First-principles data

DFT-HSE06 predicts that a Zr_Ca center in cubic inverse perovskite Ca3GeO (1 of 21 replaced) has a theoretical largest Eg near the Fermi energy of 0.227 eV, a theoretical HOMO-LUMO gap of 0.227 eV, a total magnetization of the cell of 2 Bohr magnetons and a largest local magnetic moment (spin contribution) of 0.858 Bohr magnetons. When Ca3GeO (Imma) is measured, the optical gap is 0.8 eV (from a Tauc plot for a direct gap, at room temperature, by diffuse reflectance, on a pressed powder).
DFT-PBEsol gives a Si_Ga center (next to 4 As) in Al4As5Ga2Sb (R3) (1 of 8 replaced) (remark: doubtful) a substitution energy E_sub of 1.36 eV.
DFT-PBEsol gives Co3Fe2Ga (P2/m) a mean density of states in a window of roughly ±0.4 eV centred on EF of 0.693 states/eV per atom, a spin polarization P close to the Fermi level of -40.18 % and a largest local magnetic moment (spin contribution) of 2.723 Bohr magnetons.
DFT-r2SCAN gives AlCa3O (Pm-3m) a formation energy per atom of -1.40 eV atom⁻¹.
DFT-PBEsol gives a neutral V_Pd center in Co4PdZr (F-43m) (simulation box of 24 atoms) a mean density of states in a window of roughly ±0.4 eV centred on EF of 1.285 states/eV per atom, a spin polarization P close to the Fermi level of -63.62 %, a total magnetization of the cell of 21.48 Bohr magnetons and a largest local magnetic moment (spin contribution) of 1.490 Bohr magnetons.
DFT-r2SCAN gives Ta5Pt (Cmmm) a volume of 17.4 Å³/atom.
DFT-HSE06 predicts that the La3NiPt3(100) surface (Imm2) (thickness t = 6.0 Å) has a mean density of states in a window of roughly ±0.2 eV centred on EF of 0.679 states/eV per atom.
TM predicts that a H_N center (site 6 of 6) in HfN6NbZr4 (P3m1) (1 of 18 replaced) (remark: doubtful: it includes the strain energy of another functional's geometry) has a substitution energy E_sub of 1.90 eV.
DFT-PBEsol gives the La2RhSn4(110) surface (Amm2) (thickness t = 4.8 Å) a mean density of states in a window of roughly ±0.2 eV centred on EF of 0.605 states/eV per atom.
HSE12 predicts that the NO3Sc3(010) surface (P2_1/m) (thickness t = 7.8 Å) has an EA of 2.18 eV.
DFT-PBEsol predicts that As2In5N2P (Imm2) (remark: without LO-TO splitting) has a maximum zone-center phonon frequency (no LO-TO splitting) of 483 1/cm.
DFT-HSE06 gives a neutral v_F center (site 3 of 5) in F5Li3OV (P1) (pure-element reservoirs, 30-atom supercell) (remark: doubtful: it includes the strain energy of another functional's geometry) a defect formation enthalpy ΔHf of 5.14 eV.